ordered InP0.4As0.6 (No. 44) by PET-MAD-S 1.6 (machine-learned potential) => volume 27 Å³ per atom
Bi1 Sb1 Se3 (No. 160), -1.5% axial strain in the [11-20] direction by DFT (LDA) => calculated band gap 0.0 eV
W2Mo2S7Se (Pm), -2% uniaxial strain along [010] by GFN1-xTB (tight binding) => volume 17 Å³ per atom
Lu2 S4 Zn1, 2D slab by DFT-PBE (remark: doubtful: the smearing may have much effect on the result) => electron affinity 6.1 eV
H2 Hg1 In1 O2 (No. 5) by r2SCAN+D3(BJ) => density of states within about 0.2 eV of the Fermi level 0.156 states/eV per atom
indium monophosphide by DFT-PBE => shear modulus (Hill average) 31.24 GPa, Young's modulus (Hill average) 79.75 GPa, elastic constant C11 86.78 GPa, elastic constant C12 45.76 GPa, elastic constant C44 41.42 GPa [lab value: shear modulus 34.3 GPa (isotropic average of measured elastic constants), Young's modulus 95 GPa (polycrystal), C11 102.2 GPa (single crystal, 298 K), C12 56.1 GPa (298 K), C44 46 GPa (cubic ZnS structure)]
In2AlPAs2 (Cm) by HSE06@PBE => calculated band gap 1.6 eV
O6 Rb1 Re2 (No. 227) by DFT (LDA) => net moment 0.0 μB per atom
Ba1 O1 Pb1 S1 (No. 160), -2% axial strain in the [0001] direction by RPBE => mean electron mass 0.30 electron masses
Ca1 Cl5 Ni1 (No. 15) by DFT-PBEsol => net moment 0.0 μB per atom
CdCoO2 (P-4m2) by DFT (LDA) (remark: not the ground state) => energy of formation -0.9 eV per atom
Ag2 Cd1 Cl6 Mn1 (No. 146) by TPSS => net moment 0.5 μB per atom